DFT results

Formula  Space group  Case  Functional  Remark  Calculated E_gap [eV]  experiment
Zn3In2Se6  R3  +1.5% uniaxial strain along [11-20]  HSE12  -  2.20  -
orthorhombic LiTaS3  Pnma  -  r²SCANh  -  0.98  -
fcc argon  Fm-3m  -0.8% biaxial strain in the (111) plane  rVV10  -  8.32  unstrained Ar (fcc, Fm-3m): band gap = 14.2 eV
AlBiSe  Pnma  -  B3PW91  -  1.58  -
hexagonal strontium monoxide  P63/mmc  +1% biaxial strain in the (11-20) plane  DFT-r2SCAN  -  3.51  unstrained SrO (Fm-3m): band gap = 5.7 eV
HfCuSn  P63/mmc  -  DFT-HSE06  -  0.00  -
orthorhombic TaW3Cu2  Cmmm  -3% uniaxial strain along [010]  HISS  -  0.00  -
hexagonal KCdCO3F  P-6m2  -  SCAN  -  2.55  optical gap = 5.46 eV (powder, UV-vis diffuse reflectance)
SbAlB2P4  P3m1  -  HSE12  -  0.00  -
HF  Fm-3m  at 1.5 GPa  HSE12  -  5.75  -
monoclinic FePtSe4  P21/c  -  WC  doubtful  0.00  -
orthorhombic In3TlAl2Sb6  Pmm2  -  DFT-HSE06  -  0.40  -
monoclinic Li2MgZrSeS3  Pm  -  vdW-DF-cx  -  0.65  -
C7H10O5  P1  at 1 GPa  HSE06+D3(BJ)  -  6.57  -
VFeIrNi  Pmmm  +1% biaxial strain in the (001) plane, other dimensions held  DFT-r2SCAN  doubtful  0.00  -
CsIF2  R-3m  -  DFT-PBEsol  -  2.44  -
LaCeCu2Ge2  P-6m2  on the lattice of LaCeCu2Si2  HSE12s  -  0.00  -
tetragonal SrCu2O2  I41/amd  -  HSE12  -  3.69  optical gap = 3.3 eV (tetragonal, direct, approximate)
monoclinic SbO2IF8  P21/c  -  PBEsol+D3(BJ)  -  2.62  -
monoclinic Ba2Mg2Sb3  C2/m  +0.5% uniaxial strain along [001]  rMS-RPBEl  -  0.42  -
orthorhombic Pt5Al6  Immm  -  PBEsol+SOC  -  0.00  -
Ga2In5As2Sb5  R3m  at 0.5 GPa  DFT-HSE06  -  0.00  -
hexagonal ScZrSnN  P-6m2  -  DFT-HSE06  -  0.00  -
trigonal Ni2PdIn2  P3m1  -  r²SCAN-L  -  0.00  -
Mo2Co  I4/mcm  -0.75% uniaxial strain along [110]  HSEsol  -  0.00  -
orthorhombic Mg2Pb2ZnSe5  Imm2  -  r²SCAN-L  -  1.45  -
rhombohedral La2PbHfO6  R3  -  r²SCANh  -  4.09  -
monoclinic Mn6Fe3Co2Ni  Cm  +1% biaxial strain in the (001) plane  HSEsol  -  0.00  -
monoclinic HfNiSi3  P2/m  +1.6% biaxial strain in the (100) plane, other dimensions held  DFT-HSE06  -  0.00  -
triclinic C18H18Br2N2O2  P-1  at 1 GPa  sX-LDA  -  3.94  -
Ti2NbVO8F2  Cm  on the lattice of Zr2NbVO8F2  DFT-HSE06  -  3.86  -
tetragonal magnesium orthogermanate  I-42d  +1.5% biaxial strain in the (001) plane  DD-r²SCANH  -  6.95  Mg2GeO4 (spinel, Fd-3m): optical gap = 5.1 eV (film, spectroscopic ellipsometry)